First-principles data

Within Boltzmann equation in r2SCAN, MgS2O7 [P-1, no. 2] is found to have a relative coherence contribution to the lattice thermal conductivity at 300 K (BTE, r2SCAN) of 19.08 %, a κL,max/κL,min at 300 K (r2SCAN, BTE) of 1.84, a minimum principal component of κph(300 K) from the BTE at the r²SCAN level of 1.32 W/mK, an average frequency-normalised phonon linewidth at 300 K (Boltzmann transport, r2SCAN) of 3.63 % and an average lattice thermal conductivity at 300 K (r2SCAN) of 1.8 W/mK.

Within r2SCAN+U, the Ni2AlO5B(201) surface [Pbam, no. 55] (remark: may be polar) is found to have a specific surface energy of 1.44 J m-2.

Within r²SCAN, the InMnAgTe3(010) surface [Cm, no. 8] is found to have an IP of 5.38 eV.

Pd2SbTe [P-6m2, no. 187] was studied in Meep, on r2SCAN+rVV10, where its dense-line contrast of the mask equals 94.2 % and its best focus (BF) difference between two pitches on the photomask equals 10.2 nm.

When WMgO4 (P2/c) is measured, the band gap is 4.06 eV (wolframite, monoclinic). Within QSGW, wolframite-type WMgO4 is found to have a calculated E_gap of 6.47 eV.

Within r²SCAN, Lu5Se4 [R-3m, no. 166] is found to have a degree of current spin polarization (negative when minority-spin dominated) of 3 %, a lowest plasma frequency ωp along any direction of 2.76 eV, a highest Drude plasma frequency along any direction of 3.23 eV, a ρλ product of 23.8 10⁻¹⁶ Ω m², a minimum ρλ over the transport axes of 21.6 10⁻¹⁶ Ω m² and a resistivity–mean free path product along the least favorable axis of 29.7 10⁻¹⁶ Ω m².

Sn7Sc3 [Cmmm, no. 65] was studied in r²SCAN, where its CIELAB a* − b* equals 1.3.

Within HSE06, Li2FeSiO4 [Pmn21] is found to have a calculated E_gap of 3.66 eV.

Zr3Al2O [P4132] was studied in r²SCAN (remark: without scattering by electrons; metallic, and in good metals electrons carry most of the heat; the lattice part leaves out scattering by electrons, so may be too high), where its r2SCAN-BTE κl ∥ a at 300 K equals 9.90 W/mK, its r2SCAN lattice thermal conductivity κL in the b direction at 300 K from the phonon Boltzmann equation equals 9.90 W/mK, its lattice thermal conductivity along the c axis at 300 K (BTE, r2SCAN) equals 9.90 W/mK, its direction-averaged phonon thermal conductivity of the isotopically pure crystal at 300 K from the Boltzmann transport equation with r2SCAN equals 10.23 W/mK and its phonon thermal conductivity κph in the direction where it is highest, from the Boltzmann equation with r2SCAN at 300 K equals 9.90 W/mK.

Dy2VO5 [P21/c] was studied in r2SCAN+U with independent particles and r2SCAN+U's gap, where absorption reaches 1 per μm, where its threshold energy hν for an absorption coefficient of 1 per micron equals 1.60 eV.

Within r²SCAN, ZnCdSi2P4 [I-4, no. 82] is found to have a r2SCAN electronic dielectric constant of 9.62.

Within r²SCAN, the AlFe4Zr(311) surface [F-43m, no. 216] is found to have a specific surface energy of 2.12 J m-2.

Rb2SiAs2 [Ibam] was studied in HSE06, where its calculated E_gap equals 1.71 eV.

Zn3SeS2 [Cc, no. 9] (start: r²SCAN) was studied in GW (G0W0 from r2SCAN), where its calculated E_gap equals 3.31 eV.

the Ti4SiN3(10-12) surface [P63/mmc, no. 194] was studied in r²SCAN, where its work function Φ equals 3.37 eV.

Within r²SCAN, Mg2AsN3 [Cmc21, no. 36] is found to have a crystal density of 3.83 g/cm³, an energy above the lowest-energy combination of other phases of -139 meV atom⁻¹ and a cohesive energy of 4.10 eV per atom.

Within r2SCAN+rVV10, Na3SbS3 [P213, no. 198] is found to have a crystal density of 3.01 g/cm³, an energy above the lowest-energy combination of other phases of -36 meV atom⁻¹ and a cohesive energy of 3.25 eV per atom.

When CdSiAs2 (I-42d) is measured, the formation enthalpy is -74.5 kJ/mol. Within HSE06, chalcopyrite CdSiAs2 [I-42d, no. 122] is found to have a formation energy of -0.19 eV per atom.

Within a fit to the RPA's screening (on r2SCAN's bands), LiSi2N3 [Cmc21, no. 36] is found to have an inverse screening length μ of 1.43 Å⁻¹.

Within HSE06, GaSiO3 [I41/a] is found to have a calculated lowest direct bandgap of 4.43 eV and a calculated SOC-corrected band gap of 4.41 eV.

LaMoO4 [P21/c] was studied in r2SCANh, where its calculated E_gap equals 1.34 eV.

Mg4CsP3 [P4/mmm, no. 123] (temperature: 300, mass of: Cs, mass: 300.0) was studied in Boltzmann equation in r2SCAN, with Cs's mass set to 300, where its directionally averaged κL at 300 K from the r2SCAN phonon BTE with one element's mass altered equals 3.62 W/mK, its isotopically pure average lattice thermal conductivity at 300 K (r2SCAN, BTE, one element's mass changed) equals 3.70 W/mK, its average frequency-normalised phonon broadening at 300 K from Boltzmann transport in r2SCAN with a modified mass for one element equals 1.69 %, its relative coherence contribution to the lattice thermal conductivity at 300 K (BTE, r2SCAN, one element's mass changed) equals 3.05 %, its Γ_4ph/Γ_total of heat-carrying phonons at 300 K (r2SCAN, BTE, mass of one element changed) equals 17.6 % and its phonon mean free path at 50% cumulative lattice thermal conductivity at 300 K (BTE, r2SCAN, one element's mass changed) equals 13.1 nm.

Within r²SCAN, the (21-30) surface of Rh6Sn3B2Bi2 [P-62m] is found to have a specific surface energy of 1.10 J m-2.

Within r²SCAN, the SnPb3O8(10-10) surface [P3221, no. 154] (remark: perhaps lowered by a distortion) is found to have a specific surface energy of 0.10 J m-2.

Within r²SCAN, the Lu2NS(10-12) surface [P63/mmc, no. 194] is found to have a work function Φ of 3.23 eV.

Within the bands' velocities (r2SCAN, with PBEsol's spin-orbit correction), Sn4SbTe7 [P-3m1, no. 164] is found to have a plasma frequency (r2SCAN, with any SOC correction) of 2.24 eV.

In2CdCu2Se5 [C2221, no. 20] was studied in r²SCAN, where its bulk modulus equals 59 GPa.

Experiment gives MgO (Fm-3m) a shear modulus of 131 GPa (periclase, 298 K, isotropic aggregate (VRH)) and a Young's modulus of 310 GPa (NaCl type, polycrystal). Within r2SCAN+U+rVV10, MgO is found to have a modulus of elasticity in shear of 138 GPa and a Young's modulus E of 326 GPa.

Cu6Sr2P5 [I4/mmm, no. 139] was studied in r²SCAN, where its formation energy equals -0.53 eV per atom.

Within HSE06, Sr2NdBiO6 [P21/c] (remark: 4f levels left out) is found to have a calculated lowest direct bandgap of 3.87 eV.

Within r2SCAN+rVV10, AlGaP2 [P-4m2, no. 115] is found to have a formation energy of -0.62 eV per atom.

Within r2SCAN+rVV10, AlNi2Sc [Fm-3m, no. 225] is found to have an intermediate principal plasma energy normalized to the largest of 1, a planar-surface αs of 41 %, a visible light transmittance of a film 10 nm thick of 38 %, a negative of the ratio of the real to the imaginary part of the permittivity at 633 nm of 0.00, a reflectance (633 nm) of 39 % and a reflectance contrast between polarisations at 633 nm of 0 points.